Li₂ZnPtTi₂O₈ (P2₁2₁2₁) | DFT-HSE06 | calculated band gap: 4.01 eV
BiGaSe₃ (Ama2) | DD-r2SCANH with spin-orbit coupling | calculated band gap: 1.70 eV
In₂Ga₇AlAs₁₀ (P1) | G0W0 with spin-orbit coupling | calculated band gap: 1.33 eV
In₄TaF₉ (P4̄3m) | DFT-HSE06 | calculated band gap: 1.74 eV
BaGd₂O₄ (Pnma) | DFT-HSE06 | calculated band gap: 4.68 eV
AcCu₇In₆O₁₄ (R3̄) | r2SCANh | calculated band gap: 1.67 eV
Ba7Al2Se9 (P312) | DFT-HSE06 | calculated band gap: 2.23 eV
Zn₃Sb₂As₂O₆F₆ (Fmm2) | DFT-HSE06 | calculated band gap: 4.85 eV
LaAuO (P4/nmm) | DFT-HSE06 | calculated band gap: 0.38 eV
LiHfPtAl (F4̄3m) | DFT-r2SCAN | calculated band gap: 1.53 eV
HoAuO₂ (P6₃/mmc) | DFT-HSE06 (remark: 4f levels left out) | calculated band gap: 3.60 eV
Li₆Cd₂ZnSi₃Se₁₂ (Pmn2₁) | DFT-HSE06 | calculated band gap: 3.03 eV
KSn₂I₄Cl (Cmcm) | DFT-r2SCAN | calculated band gap: 1.60 eV
KNa₂BiTe₃ (P2₁3) | r2SCAN+rVV10 | calculated band gap: 1.79 eV
K₂Li₄SrGe₂₄P₂₄ (P4/m) | DFT-HSE06 | calculated band gap: 1.90 eV
CsCuAl₂Te₄ (Ima2) | DFT-HSE06 | calculated band gap: 2.57 eV
Ba₂BeS₂F₂ (Ibam) | DFT-HSE06 | calculated band gap: 4.53 eV
orthorhombic stannous sulfide (Pnma) | HSE06 with spin-orbit coupling | calculated band gap: 1.12 eV [experiment: band gap 1.1 eV]
Mg₄VO₅ (I4/m) | r2SCAN+U | calculated band gap: 2.55 eV
Cu11Hg6CdSn5BTe24 (P1) | HSEsol | calculated band gap: 0.51 eV
InAl₂As₃ (Cmc2₁) | DFT-HSE06 | calculated band gap: 2.08 eV
Cu₂WTe₄ (I4̄2m) | DFT-r2SCAN | calculated band gap: 0.80 eV
Ca₁₀As₂S₇ (P2₁/c) | r2SCANh | calculated band gap: 1.94 eV
Zn₂₀Ge₂Si₁₈AsN₃₉ (P1) | DD-RSH-CAM with spin-orbit coupling | calculated band gap: 2.92 eV
Cs₂SmYS₄ (Pmma) | DFT-HSE06 (remark: 4f levels left out) | calculated band gap: 3.12 eV
SnGe₂O₆ (P4₂/mnm) | r2SCAN+U | calculated band gap: 2.05 eV
Sn₄Se₃S₅ (R3m) | DFT-HSE06 | calculated band gap: 1.34 eV [experiment: SnS1.25Se0.75 (alloy, P-3m1): optical gap 1.71 eV (300 K, piezoreflectance)]
SrGa₄Se₇ (Pmn2₁) | DD-RSH-CAM with spin-orbit coupling | calculated band gap: 3.19 eV
Sr4Bi2O (I4mm) | DFT-HSE06 | calculated band gap: 1.43 eV
Li₈PbHg₄Sn₃Te₁₆ (Pm) | DFT-HSE06 | calculated band gap: 1.04 eV
Sr2MnGe3(PO4)6 (P-1) | r2SCANh | calculated band gap: 5.66 eV
Zn₁₅Pb₂Ge₁₅As₃₂ (P4̄), without spin polarization | DFT-HSE06 | calculated band gap: 0.00 eV